{"compound": "Al9NbTi2", "space_group": "Fmmm", "method": "r²SCAN", "electron-phonon coupling parameter": 0.151, "electronic mean free path at T = 300 K [nm]": 15.57}
{"compound": "Au2InPd2", "space_group": "C2/m", "system": "same cell size and shape as Au2Cu2In", "method": "GGA-PBEsol", "electron-phonon coupling parameter": 0.179, "electronic mean free path at T = 300 K [nm]": 24.89}
{"compound": "SrAu2PdGe", "space_group": "Imm2", "method": "r²SCAN", "electron-phonon coupling parameter": 0.706, "electronic mean free path at T = 300 K [nm]": 4.869}
{"compound": "Ti2TaMo3", "space_group": "Cmm2", "method": "r²SCAN", "electron-phonon coupling parameter": 1.040, "electronic mean free path at T = 300 K [nm]": 2.926}
{"compound": "Al7Mo", "space_group": "P2/m", "method": "GGA-PBEsol", "remark": "doubtful", "electron-phonon coupling parameter": 0.932}
{"compound": "Ag2CaIn", "space_group": "Fm-3m", "system": "same cell size and shape as YAg2In", "method": "r²SCAN", "remark": "doubtful", "electron-phonon coupling parameter": 0.625, "electronic mean free path at T = 300 K [nm]": 7.328}
{"compound": "NiPtSi", "space_group": "P3m1", "system": "+2.4% strain applied along the [1-100] axis", "method": "GGA-PBEsol", "electron-phonon coupling parameter": 0.268, "electronic mean free path at T = 300 K [nm]": 10.37}
{"compound": "Pd7In", "space_group": "Fm-3m", "method": "r²SCAN", "electron-phonon coupling parameter": 0.283, "electronic mean free path at T = 300 K [nm]": 7.245}
{"compound": "Mg2La3In", "space_group": "Cmmm", "method": "r²SCAN", "electron-phonon coupling parameter": 0.721, "electronic mean free path at T = 300 K [nm]": 2.101}
{"compound": "MoV3", "space_group": "Fm-3m", "method": "r²SCAN", "electron-phonon coupling parameter": 1.082, "electronic mean free path at T = 300 K [nm]": 2.820}
{"compound": "IrPt7", "space_group": "Fm-3m", "method": "r²SCAN", "electron-phonon coupling parameter": 0.643, "electronic mean free path at T = 300 K [nm]": 3.511}
{"compound": "Ba2In3Mg", "space_group": "Cm", "method": "r²SCAN", "electron-phonon coupling parameter": 0.381, "electronic mean free path at T = 300 K [nm]": 5.457}
{"compound": "NbTa3Si2", "space_group": "Fmm2", "system": "on the lattice of HfTa3Si2", "method": "GGA-PBEsol", "electron-phonon coupling parameter": 0.406, "electronic mean free path at T = 300 K [nm]": 4.376}
{"compound": "ordered Hf0.5Zr0.5Re2", "space_group": "F-43m", "method": "r²SCAN", "remark": "doubtful", "electron-phonon coupling parameter": 1.542, "electronic mean free path at T = 300 K [nm]": 1.446}
{"compound": "C4Nb2TiW", "space_group": "Cm", "method": "GGA-PBEsol", "remark": "doubtful", "electron-phonon coupling parameter": 2.059, "electronic mean free path at T = 300 K [nm]": 0.800}
{"compound": "α-IrV", "method": "GGA-PBEsol", "electron-phonon coupling parameter": 0.228, "electronic mean free path at T = 300 K [nm]": 8.938}
{"compound": "InPt2Sc", "space_group": "Cmcm", "method": "r²SCAN", "electron-phonon coupling parameter": 0.394, "electronic mean free path at T = 300 K [nm]": 7.374}
{"compound": "MgScZn2", "space_group": "Fm-3m", "method": "GGA-PBEsol", "electron-phonon coupling parameter": 0.254, "electronic mean free path at T = 300 K [nm]": 12.65}
{"compound": "BaGaGeSr", "space_group": "Amm2", "method": "r²SCAN", "remark": "doubtful", "electron-phonon coupling parameter": 0.340, "electronic mean free path at T = 300 K [nm]": 4.030}
{"compound": "HfNbTa", "space_group": "Imma", "system": "same cell size and shape as HfTaW", "method": "GGA-PBEsol", "remark": "doubtful", "electron-phonon coupling parameter": 1.285, "electronic mean free path at T = 300 K [nm]": 1.160, "observed": "unstrained HfNbTa (alloy, Im-3m): electron–phonon coupling constant 0.868 (by McMillan's formula, McMillan formula)"}
{"compound": "CN2Nb2V", "space_group": "Amm2", "system": "same cell size and shape as TaNb2CN2", "method": "GGA-PBEsol", "electron-phonon coupling parameter": 0.332, "electronic mean free path at T = 300 K [nm]": 4.422}
{"compound": "CN2TaW2", "space_group": "Amm2", "method": "r²SCAN", "electron-phonon coupling parameter": 0.710, "electronic mean free path at T = 300 K [nm]": 4.299}
{"compound": "MnP-type PW", "space_group": "Pnma", "method": "r²SCAN", "electron-phonon coupling parameter": 0.480, "electronic mean free path at T = 300 K [nm]": 4.743, "observed": "electron–phonon coupling constant 0.453 (single crystal, by McMillan's formula, McMillan formula)"}
{"compound": "MgScCuSn", "space_group": "F-43m", "system": "on the lattice of MgScPdSn", "method": "r²SCAN", "remark": "doubtful: two programs disagree under PBEsol", "electron-phonon coupling parameter": 0.448}
{"compound": "Cu2Pt", "space_group": "Cmcm", "method": "GGA-PBEsol", "electron-phonon coupling parameter": 0.103, "electronic mean free path at T = 300 K [nm]": 33.67}
{"compound": "AgAlCu2", "space_group": "P2/m", "system": "same cell size and shape as NiAgCu2", "method": "r²SCAN", "electron-phonon coupling parameter": 0.266, "electronic mean free path at T = 300 K [nm]": 18.94}
{"compound": "Al5IrNi2Ru2", "space_group": "P4mm", "system": "ε = +3% along [100], all other strain components zero", "method": "r²SCAN", "electron-phonon coupling parameter": 0.280, "electronic mean free path at T = 300 K [nm]": 12.06}
{"compound": "VWGe2Si2", "space_group": "C2/m", "system": "on the lattice of TaWGe2Si2", "method": "r²SCAN", "electron-phonon coupling parameter": 0.253, "electronic mean free path at T = 300 K [nm]": 8.292}
{"compound": "RuRh", "space_group": "Pmma", "method": "GGA-PBEsol", "electron-phonon coupling parameter": 0.486, "electronic mean free path at T = 300 K [nm]": 5.880}
{"compound": "Cu", "space_group": "Fm-3m", "method": "r²SCAN", "electron-phonon coupling parameter": 0.126, "electronic mean free path at T = 300 K [nm]": 40.66, "observed": "electron–phonon coupling constant 0.08 (femtosecond pump-probe reflectivity)"}
{"compound": "CN2Nb3W", "space_group": "Imm2", "method": "r²SCAN", "electron-phonon coupling parameter": 0.866, "electronic mean free path at T = 300 K [nm]": 3.120}
{"compound": "ordered Hf0.5Zr0.5B", "space_group": "Amm2", "method": "r²SCAN", "electron-phonon coupling parameter": 0.425, "electronic mean free path at T = 300 K [nm]": 4.970}